Calculated properties

crystal; symmetry; theory; remark; E_form [eV atom⁻¹]; observed
LiScTe2; No. 164; PET-OMAD-S (machine-learned potential); -; -1.21; -
MgP3SbSn2Zn; No. 1; r2SCAN; -; -0.26; -
Bi2SiO5; Cmc21; HSE06; -; -1.83; -
CNTaV; No. 44; MACE-MPA-0 (machine-learned potential); -; -0.59; -
Al5N3P2; R-3m; LDA; doubtful: it includes the strain energy of another functional's geometry; -0.95; -
KLiSTe4; No. 82; PBEsol; doubtful: it relaxed to a cell whose proportions differ from the given one's by over 8%; -0.13; -
O8SiTiZr2; No. 35; vdW-DF-cx; doubtful: it includes the strain energy of another functional's geometry; -3.25; -
NbS8SnWZr; No. 2; r2SCAN+D3(BJ); -; -1.04; -
InBiS2; P2/c; PBEsol; -; -0.43; -
CrB-type HfNi; -; WC; doubtful: it includes the strain energy of another functional's geometry; -0.53; formation enthalpy -96.7 kJ/mol (by direct synthesis calorimetry)
Br2CdClCs; No. 11; MACE-MPA-0 (machine-learned potential); -; -1.46; -
AgBaBr3; No. 12; vdW-DF3-opt2; doubtful: it includes the strain energy of another functional's geometry; -1.69; -
IrNiTa; No. 44; SevenNet-0 (machine-learned potential); doubtful: it relaxed to a cell whose proportions differ from the given one's by over 8%; -0.47; -
BiF4Tl; No. 123; LDA; -; -2.44; -
Mo4WRu3; I4/mmm; LDA+SOC; doubtful: it includes the strain energy of another functional's geometry; 0.27; -
Al3Nb2Pt; No. 65; HSE06; -; -0.69; -
HgMg2S8Zn5; No. 156; PBEsol+D3(BJ); -; -0.93; -
AuIn3Pd2; No. 123; r2SCAN; -; -0.41; -
AgGaSSe2Zn; No. 1; HSE06; -; -0.68; -
Mn2FeSi; F-43m; LDA; "not the ground state; doubtful: it includes the strain energy of another functional's geometry"; -0.23; -
ordered AgCl0.75Br0.25; No. 221; r2SCAN+D3(BJ)-ATM; -; -0.64; -
CdMgSSe; No. 31; PBEsol; -; -0.95; -
Al2K2P2S; No. 12; PBEsol; -; -0.80; -
AgCuTi; No. 194; PET-OMAD-S (machine-learned potential); -; -0.02; -
Au2MnZrSe4; Fmm2; PBEsol; -; -0.35; -
AuCsHgTe2; No. 67; rev-vdW-DF2; -; -0.48; -
LaCuSe2; R-3m; HSE06; -; -1.44; -
AlAs3Ga2; No. 25; PBEsol; -; -0.35; -
GeSe2Ta; No. 187; PBEsol; -; -0.49; -
AgCs3Te; No. 176; SevenNet-l3i5 (machine-learned potential); -; -0.66; -
ordered PbS0.8Te0.2; No. 166; r2SCAN+rVV10; -; -0.67; -
AsBiLa2; No. 166; HSE06; -; -1.54; -